First-principles data

Compound & Symmetry & Case & Functional & Remark & Result & experiment \\
\hline
FeZn2Al3Ga3 & P-62m & - & r2SCAN & - & density of states N(E) averaged over approximately E_F ± 0.4 eV 0.426 states/eV per atom & - \\
RbAu2PSe4 & I222 & (010) facet, 12.0 Å thick film & PBEsol & - & VBM depth below vacuum 4.89 eV & - \\
delafossite PdCoO2 & R-3m & - & BEEF-vdW & doubtful: the average over energy may be far from the value at the Fermi level itself, and can even change the other way & density of states N(E) averaged over approximately E_F ± 0.4 eV 0.254 states/eV per atom & - \\
Ge2Si2C & Cm & (010) facet, 5.4 Å thick film & r2SCAN & - & work function φ 5.20 eV & - \\
CaSc4Ni5 & P4/mmm & (110) facet, 6.7 Å thick film & HSE06 & - & calculated band gap E_g 0.00 eV & - \\
Nb2O5 & Pmmn & - & r2SCAN+D3(BJ) & - & average volume per atom 13.9 Å³ per atom & Nb2O5 (C2/c): volume 11.91 Å³/atom (diffraction) \\
Ti4ZnInN2 & P-6m2 & C_N defect, 1/8 substitution & r2SCAN & - & substitutional energy 1.57 eV & - \\
Ti2TaSi6 & C222 & V substituting for Ta, 1 in 4 & rev-vdW-DF2 & doubtful: it includes the strain energy of another functional's geometry & substitutional energy 0.24 eV & - \\
YCoGa & P-62m & - & SOGGA & - & density of states N(E) averaged over approximately E_F ± 0.2 eV 0.857 states/eV per atom & - \\
Rh3NiAl6 & P3m1 & (11-20) facet, 6.2 Å thick film & HSE06 & doubtful: it includes the strain energy of another functional's geometry & surface formation energy 1.70 J/m2 & - \\
Li6Nb2O7 & P-1 & P substituting for O (site 3 of 4), 7.14% P & r2SCAN & - & cell parameter a 5.356 Å; lattice parameter b 5.347 Å; c-axis lattice parameter 6.157 Å; mean dopant–neighbour distance over the 6 closest atoms 2.388 Å; volumetric strain based on volume per atom 5.996 % & - \\
wurtzite GaP & P63mc & Nb substituting for Ga, 1 in 18 & DD-RSH-CAM & - & calculated maximum bandgap in the neighbourhood of the Fermi energy 1.468 eV; calculated gap between the highest occupied and lowest unoccupied levels 1.468 eV; net spin magnetisation per cell 2 Bohr magnetons; maximum local spin moment 1.313 Bohr magnetons & GaP (P63mc): band gap 2.19 eV (nanostructure, film, 10 K, photoluminescence excitation) \\
AgZn4 & C2/m & (001) facet, 11.6 Å thick film & PBEsol & - & surface formation energy 1.04 J/m2 & - \\
L21 ScCu2Al & - & W_Sc defect, 1/8 substitution & MACE-MPA-0 (machine-learned potential) & - & substitutional energy 2.42 eV & - \\
Cd4OSe3 & Pmn2_1 & - & r2SCAN & - & electron band mass 0.08 m_0 & - \\
Al5PSb4 & I-4 & Vac_Sb^0 defect, supercell of 40 atoms & HSE06 & doubtful: a missing or small moment may come from starting with too little spin, or none & calculated gap between the highest occupied and lowest unoccupied levels 0.000 eV & - \\
Zr4CuAs & P4/mcc & - & r2SCAN+SOC & - & density of states N(E) averaged over approximately E_F ± 0.4 eV 0.835 states/eV per atom & - \\
K4NaAt5 & R-3m & Te_At defect (site 2 of 3), 1/15 substitution & r2SCAN+rVV10 & - & net spin magnetisation per cell 1 Bohr magnetons; maximum local spin moment 0.746 Bohr magnetons & - \\
Mg2Sc3Ni2 & - & (110) film, about 11 Å thick (on the ordered crystal's own axes), with Li for the outermost Mg & PBEsol & - & calculated band gap E_g 0.00 eV & - \\
Cr3PdN & R-3m & Cu_Pd defect, 1/7 substitution & PBEsol & doubtful & maximum local spin moment 0.479 Bohr magnetons & - \\
Ba2Se3S & P1 & As_Se defect (site 2 of 3), 1/18 substitution & r2SCAN & - & substitutional energy 1.29 eV & - \\
Nb4NiP & P4/mcc & (101) facet, 7.7 Å thick film & SCAN+rVV10 & doubtful: it includes the strain energy of another functional's geometry & surface formation energy 2.64 J/m2 & - \\
NaBaBO3 & C2/m & Vac_Na^0 defect (site 2 of 2), supercell of 48 atoms & r2SCAN & - & mean radial shift ⟨Δr⟩ of the defect's first neighbours (negative if inward) 0.178 Å; largest displacement magnitude among host-lattice atoms 0.240 Å & - \\
Hf2Zr2TaS10 & P-3m1 & O_i^0 defect, 45-atom simulation cell, with respect to the elemental phases & rVV10 & - & formation enthalpy -0.98 eV & - \\